{"compound": "AlBiLiNbO6", "space_group": "Pm, no. 6", "method": "DFT (r2SCAN)", "theoretical lowest direct band-gap energy E_dir [eV]": 3.278}
{"compound": "α-cesium lead iodide", "space_group": "Pm-3m, no. 221", "method": "HSE06@PBE", "theoretical lowest direct band-gap energy E_dir [eV]": 1.735}
{"compound": "GePtZr", "space_group": "F-43m, no. 216", "system": "P = 2 GPa", "method": "PBE0", "theoretical lowest direct band-gap energy E_dir [eV]": 3.237}
{"compound": "MgS3Zn2", "space_group": "P3m1, no. 156", "system": "(0001) plane strained biaxially by +1%", "method": "PBE0", "theoretical lowest direct band-gap energy E_dir [eV]": 4.395}
{"compound": "Mg3O5Zn2", "space_group": "R-3m, no. 166", "system": "uniaxially strained by +3% along [0001]", "method": "r2SCAN+D3(BJ)", "theoretical lowest direct band-gap energy E_dir [eV]": 3.534}
{"compound": "AlHSiSr", "space_group": "P3m1, no. 156", "method": "WC", "theoretical lowest direct band-gap energy E_dir [eV]": 1.260}
{"compound": "paraelectric lithium niobate", "space_group": "R-3c, no. 167", "system": "(11-20) plane strained biaxially by -3%", "method": "DFT (PBE)", "theoretical lowest direct band-gap energy E_dir [eV]": 2.566, "measured": "unstrained LiNbO3 (R3c): smallest direct gap = 4.12 eV (optical absorption)"}
{"compound": "Ga3PAs2", "space_group": "I-4m2", "method": "r2SCAN0", "theoretical lowest direct band-gap energy E_dir [eV]": 2.290}
{"compound": "HINaRb", "space_group": "P4mm, no. 99", "system": "uniaxially strained by -1% along [001]", "method": "GW (G0W0@LDA)", "theoretical lowest direct band-gap energy E_dir [eV]": 5.639}
{"compound": "OSYb2", "space_group": "P4/mmm, no. 123", "system": "(001) plane strained biaxially by +2%", "method": "r2SCAN0", "theoretical lowest direct band-gap energy E_dir [eV]": 1.385}
{"compound": "Al2SSe", "space_group": "P-6m2, no. 187", "system": "(0001) plane strained biaxially by +2.25%", "method": "GW (G0W0@PBE)", "theoretical lowest direct band-gap energy E_dir [eV]": 3.019}
{"compound": "rhombohedral aluminum carbide", "system": "(0001) plane strained biaxially by +1.5%", "method": "DFT (r2SCAN)", "theoretical lowest direct band-gap energy E_dir [eV]": 2.341}
{"compound": "C2SiZr", "space_group": "P3m1, no. 156", "method": "DFT (PBE)", "theoretical lowest direct band-gap energy E_dir [eV]": 0.797}
{"compound": "GeN8Si5", "space_group": "I-4, no. 82", "method": "rev-vdW-DF2", "theoretical lowest direct band-gap energy E_dir [eV]": 3.672}
{"compound": "Ga2AlBN4", "space_group": "Pm", "system": "on the lattice of In2AlBN4", "method": "SCAN", "theoretical lowest direct band-gap energy E_dir [eV]": 1.883}
{"compound": "tin monosulfide", "system": "two-dimensional (2D) nanosheet, isotropic in-plane strain of +3%", "method": "DFT (LDA)", "theoretical lowest direct band-gap energy E_dir [eV]": 1.306}
{"compound": "HfO8Ti2Zr", "space_group": "Pm, no. 6", "system": "uniaxially strained by -0.75% along [010]", "method": "DFT (PBEsol)", "theoretical lowest direct band-gap energy E_dir [eV]": 3.171}
{"compound": "AsNa6PS4Se4", "space_group": "P1, no. 1", "system": "(001) plane strained biaxially by +0.5%", "method": "GLLB-SC", "theoretical lowest direct band-gap energy E_dir [eV]": 2.189}
{"compound": "WMo3S8", "space_group": "Imm2", "system": "+1.5% uniaxial strain along [100], other dimensions held", "method": "DFT (LDA)", "theoretical lowest direct band-gap energy E_dir [eV]": 1.417}
{"compound": "C2SiTi", "space_group": "R3m, no. 160", "system": "(0001) biaxial strain, ε∥ = +2%, ε⊥ = 0", "method": "HSEsol", "theoretical lowest direct band-gap energy E_dir [eV]": 2.233}
{"compound": "Ge4HfO16Si2Sn", "space_group": "C2/m, no. 12", "method": "HSE06@PBE", "theoretical lowest direct band-gap energy E_dir [eV]": 4.023}
{"compound": "Au2CsRb", "space_group": "Fm-3m, no. 225", "method": "DFT (PBE)", "theoretical lowest direct band-gap energy E_dir [eV]": 1.785}
{"compound": "As2GeK2", "space_group": "Ibam, no. 72", "system": "(001) plane strained biaxially by +1%", "method": "HSE06@PBE", "theoretical lowest direct band-gap energy E_dir [eV]": 1.614}
{"compound": "In4SSe2Te", "space_group": "P3m1, no. 156", "method": "PBE+D3", "theoretical lowest direct band-gap energy E_dir [eV]": 0.248}